Au1 Ni5 (space group P4/mmm) was studied in MACE-MPA-0 (machine-learned potential), where its shear modulus (Hill average) equals 68.73 GPa, its Young's modulus (Hill average) equals 183.9 GPa, its elastic constant C11 equals 318.5 GPa, its elastic constant C12 equals 118.0 GPa, its elastic constant C13 equals 166.4 GPa and its elastic constant C33 equals 196.6 GPa.

Within DFT (PBEsol), Cd3Zn3S2Te4 (space group Cm) (remark: without LO-TO splitting) is found to have a highest zone-center phonon frequency of 280 cm-1.

Within DFT-LDA, GaInP2 (space group C2/m) is found to have a volume of 22.2 Å³/atom.

Within HSE06 hybrid DFT, Al3 C1 N2 Ti6 (space group C2/m) is found to have a lowest optical phonon at the zone centre (negative if imaginary) of 192.1 cm⁻¹.

Cd1 Hf1 Zn4 (space group P4/mmm) was studied in PET-MAD-S 1.6 (machine-learned potential), where its volume equals 16.4 Å³/atom.

Within r2SCAN meta-GGA, LiC₂HO₂ (space group P1̄) (ε_[100] = -1.5%, uniaxial) is found to have a longest distance from Li to its first shell of neighbours of 1.972 Å and a mean transverse strain of 0.370 %.

Cs2TeI6 (space group Fm-3m) was studied in r2SCAN+D3(BJ)-ATM (remark: without LO-TO splitting), where its highest zone-center phonon frequency equals 158 cm-1.

Within PET-MAD-S 1.6 (machine-learned potential), As4 B1 Ga2 In1 (space group R3m) ((0001) biaxial strain, ε = -2.4%) is found to have a volume of 21.0 Å³/atom.

Within GAM, LaZrPb (space group P4/nmm) is found to have a volume of 31.1 Å³/atom.

MgZn3Te4 (space group P-43m) (+3% biaxial strain in the (110) plane, other dimensions held) was studied in DD-RSH-CAM, where its computed band gap equals 2.32 eV. When unstrained MgZn3Te4 (alloy, F-43m) is measured, the band gap is 2.4 eV (UV-vis-NIR transmittance).

Within SevenNet-l3i5 (machine-learned potential), B4 Hf1 Sc1 (space group Immm) (remark: without LO-TO splitting) is found to have a highest zone-center phonon frequency of 753 cm-1.

A15 V₃Sb (space group Pm3̄n) was studied in DFT (PBEsol), where its computed band gap equals 0.00 eV. Experimentally, V3Sb (Pm-3n) has a band gap of 0 eV (A15, a metal, no gap).

Within SOGGA11-X, As1 Ga1 In1 P1 (space group P4̄m2) is found to have a volume of 24.3 Å³/atom.

Within r2SCAN meta-GGA, Co1 Cr6 Mn1 Sn4 (space group I4mm) (remark: doubtful: it includes the strain energy of another functional's geometry) is found to have a formation energy of 0.41 eV/atom.

Within r2SCAN+SOC, Al2 Cu2 Y1 Zr1 (space group P6̄m2) (in the unit cell of YZrCu₂Ga₂) is found to have a computed band gap of 0.00 eV.

Within DFT-LDA, Ca1 Li4 P2 (space group R3̄m) is found to have a hole mass (harmonic mean over directions) of 0.403 m_e.

Within BLYP+U, Cl3 Pu1 (space group P6₃/m) (remark: doubtful) is found to have a computed band gap of 0.00 eV.

Ag2 Ge1 La2 Mg2 Si3 (space group C2) was studied in DFT (PBEsol), where its volume equals 20.0 Å³/atom.

Within N12, C3 Mg2 N6 Zn1 (space group C2/m) (P = 16 GPa) (remark: without LO-TO splitting) is found to have a highest zone-center phonon frequency of 2298 cm-1.

Au3Sn2In (space group P-6m2) was studied in r2SCAN meta-GGA, where its computed band gap equals 0.00 eV.

B2 C8 Hg1 N8 (space group P3̄m1) was studied in PBEsol+D3(BJ), where its mean electron effective mass equals 1.41 m_e.

Within r2SCAN+D3(BJ), Al2 Br1 Cl2 I3 (space group P1) is found to have a density of 3.961 g/cm³, a mean distance to the nearest neighbour of 2.506 Å, a lattice constant a of 6.466 Å, a lattice constant b of 6.513 Å, a lattice constant c of 7.171 Å and a mean distance from Br to its 2 nearest neighbours of 2.537 Å.

Within HSE06 hybrid DFT, C1 Hf1 Se1 Zr1 (space group P6₃mc) (remark: doubtful: it includes the strain energy of another functional's geometry) is found to have a formation energy of -1.36 eV/atom.

F6 Na1 Ta1 (space group Fm3̄m) was studied in DFT (PBEsol), where its lowest optical phonon at the zone centre (negative if imaginary) equals 21.63 cm⁻¹, its mean electronic relative permittivity equals 1.850, its long-wavelength refractive index (mean over directions) equals 1.360 and its birefringence (extraordinary less ordinary index) equals 0.000.